Formula  Symmetry  Case  Functional  Cell volume per atom [Å³/atom]  measured
GaSbSe3  R3m  at 8 GPa  PBEsol  20.3  -
SrMnCO2  Pmmm  -1% uniaxial strain along [100]  PBEsol  11.2  -
TiNbGe4  No. 22  pressurized to 5 GPa  r2SCAN  15.4  -
Cs5RbBr6  No. 10  -  WC  37.0  -
InGaNSb  No. 160  -1.6% [0001] uniaxial strain  PET-OMat-S (machine-learned potential)  22.2  -
RbCoF3  No. 221  -  PET-OMat-S (machine-learned potential)  14.6  -
Zr5SiN8  R-3m  -  PBE  12.9  -
IrPt4Al7  No. 10  pressurized to 16 GPa  PET-OMAD-S (machine-learned potential)  15.4  -
MnP  No. 194  -  PBE  13.0  MnP (Pnma): volume 12.34 Å³/atom (diffraction)
ordered In0.2Ga0.4Al0.4P  No. 44  -  SevenNet-l3i5 (machine-learned potential)  21.8  -
CdPbSSe  No. 160  -  AM05  24.3  -
TiPtSi2  No. 47  -  PBEsol  13.9  -
ordered W0.5Mo1.5Ta0.5Nb0.5  No. 35  -  PET-OMat-S (machine-learned potential)  16.6  -
LaHg2  P6/mmm  -  PET-OMat-S (machine-learned potential)  27.1  volume 25.83 Å³/atom (diffraction)
TaVCo4  F-43m  -  MACE-MPA-0 (machine-learned potential)  12.3  -
ordered Sc0.5Ga0.5N  No. 123  -1.6% [100] uniaxial strain  PET-OMAD-S (machine-learned potential)  10.3  -